Computed values

formula, space group, system, theory, remark, result, measured
rhombohedral TaBiBa2O6, -, "+2% (10-10) biaxial strain, out-of-plane dimension fixed", DFT-HSE06, "doubtful: the cells may differ in a second way, such as a distortion that only some of them made, so their differences needn't come from the stated change", computed energy band gap 3.63 eV, "TaBiBa2O6 (R-3): band gap = 3.2 eV (film, 40 nm, optical absorption)"
cubic AlCoIrZr, F-43m, -, DFT-HSE06, -, formation energy -0.98 eV atom⁻¹, -
BaSrMgIn, F-43m, -, DFT-HSE06, -, computed energy band gap 0.00 eV, -
orthorhombic ZnCoLu, Imma, -, PBEsol+U, -, electronic density of states near the Fermi level (within about 0.2 eV) 0.648 states/eV per atom, -
orthorhombic Mg3BeSe2Te2, Pmm2, -, PBEsol+D3, -, computed minimum vertical band gap 1.857 eV, -
rhombohedral Bi2Sr3Se4Te2, R-3m, -, HSE06+D3(BJ), -, formation energy -1.43 eV atom⁻¹, -
monoclinic Bi2CaO4, C2/m, -, r²SCAN+D4, -, computed energy band gap 2.24 eV, -
monoclinic HgAg2SiS3Se, Cm, -, DFT-r2SCAN, -, directionally averaged hole effective mass (harmonic mean) 0.969 mₑ, -